Calculated properties

As measured, InAs (F-43m) has a highest zone-centre phonon of 214.8 cm⁻¹. Within LAK, InAs (remark: without LO-TO splitting) is found to have a highest-frequency Γ mode without LO–TO splitting of 206 cm-1.
Experimentally, SmCrO3 (Pm-3m) has a volume of 11.50 Å³/atom (diffraction). SmCrO3 (Pnma) was studied in vdW-DF2, where its average volume per atom equals 12 Å³ per atom.